DFT results

When undoped Ag2CO3 (monoclinic, P21/m) is measured, the band gap is 2.5 eV. At the DD-RSH-CAM level, the point defect Bi_Ag in monoclinic disilver carbonate (1/12 substitution) shows a computed largest Eg near the Fermi energy of 2.564 eV and a computed HOMO-LUMO gap of 2.564 eV.
According to HSE, the point defect Zr_La in CoH6La in #166 (1/4 substitution) has a computed largest Eg near the Fermi energy of 1.794 eV and a computed HOMO-LUMO gap of 0.000 eV.
According to HSE, the point defect V_Na[0] in Cs2H6MnNa in #164 (60-atom host supercell) (remark: doubtful: the run may have ended in a false, metastable or unconverged electronic or spin state) has a computed largest Eg near the Fermi energy of 2.080 eV, a computed HOMO-LUMO gap of 2.080 eV and a largest single-site spin moment (m_max) of 2.010 Bohr magnetons.
At the HSE level, the point defect Cd_Na (site 2 of 2) in ordered Na0.75Li0.25I in #65 (1/12 substitution) shows a computed largest Eg near the Fermi energy of 2.436 eV, a computed HOMO-LUMO gap of 0.708 eV, a net spin magnetization integrated over the cell of 1 Bohr magnetons and a largest single-site spin moment (m_max) of 0.501 Bohr magnetons.
At the r2SCAN+rVV10+SOC level, the point defect V_Ga[0] in BaGaGeH in #156 (36-atom host supercell) shows a computed largest Eg near the Fermi energy of 0.236 eV and a computed HOMO-LUMO gap of 0.000 eV.
According to GW (G₀W₀@r2SCAN), a neutral Se-on-Pt antisite (next to 6 Se) in Sn2Pt2SSe7 in P1 (36-atom cell) has a computed largest Eg near the Fermi energy of 1.173 eV and a computed HOMO-LUMO gap of 1.173 eV.
As measured, CdS0.6Te0.4 (alloy) has an optical gap of 1.54 eV (film, direct allowed transition, Tauc plot). According to GGA-PBEsol, the point defect S_Cd[0] (site 4 of 5) in ordered CdS0.6Te0.4 in #8 (30-atom host supercell) has a computed largest Eg near the Fermi energy of 0.710 eV and a computed HOMO-LUMO gap of 0.710 eV.
At the r2SCAN+rVV10 level, the point defect V_S[0] in H2O5SZn in #15 (36-atom host supercell) shows a computed largest Eg near the Fermi energy of 2.100 eV and a computed HOMO-LUMO gap of 1.765 eV.
As measured, undoped LiNbO3 (ferroelectric, R3c) has an optical gap of 3.78 eV (direct, optical absorption). At the HSE level, the point defect B_Li in ilmenite-type lithium metaniobate (12.5% B substitution) shows a computed largest Eg near the Fermi energy of 4.449 eV and a computed HOMO-LUMO gap of 0.788 eV.
At the GGA-PBEsol level, the point defect V_O[0] in AgCNO in #148 (24-atom host supercell) shows a computed largest Eg near the Fermi energy of 2.653 eV and a computed HOMO-LUMO gap of 2.653 eV.
Experiment gives undoped BiNbO4 (phase not stated) a band gap of 2.6 eV. According to HSE, the point defect V_O[0] in BiNbO4 (bismuth orthoniobate) in #88 (24-atom host supercell) has a computed largest Eg near the Fermi energy of 2.122 eV and a computed HOMO-LUMO gap of 2.122 eV.
At the LDA level, a sheet of CuB2C8N8 (remark: doubtful) shows a computed largest Eg near the Fermi energy of 3.271 eV.
According to r2SCAN+D3(BJ), the point defect V_Mg[0] in Ba2MgO6Se in #225 (40-atom host supercell) (remark: doubtful: the moment doesn't fit the electron count, so bands are partly filled on this k-mesh) has a computed largest Eg near the Fermi energy of 2.175 eV and a computed HOMO-LUMO gap of 0.000 eV.
At the GW (G₀W₀@r2SCAN) level, the point defect Sn_Al in Al6O12SSr4 in #217 (1/12 substitution) shows a computed largest Eg near the Fermi energy of 3.073 eV and a computed HOMO-LUMO gap of 1.731 eV.
In experiments on undoped SnSr2O4 (Cmce), the optical gap is 4.6 eV (roughly, at an unstated temperature, by optical absorption). According to HSE, Re replacing Sn in SnSr2O4 in P42/ncm (sublattice concentration 1/4) (remark: doubtful) has a computed largest Eg near the Fermi energy of 2.300 eV.
According to mBEEF, Si substituting for In (site 2 of 2) in In2GaAl3P6 in Pm (1 in 4) has a computed largest Eg near the Fermi energy of 1.602 eV and a computed HOMO-LUMO gap of 0.000 eV.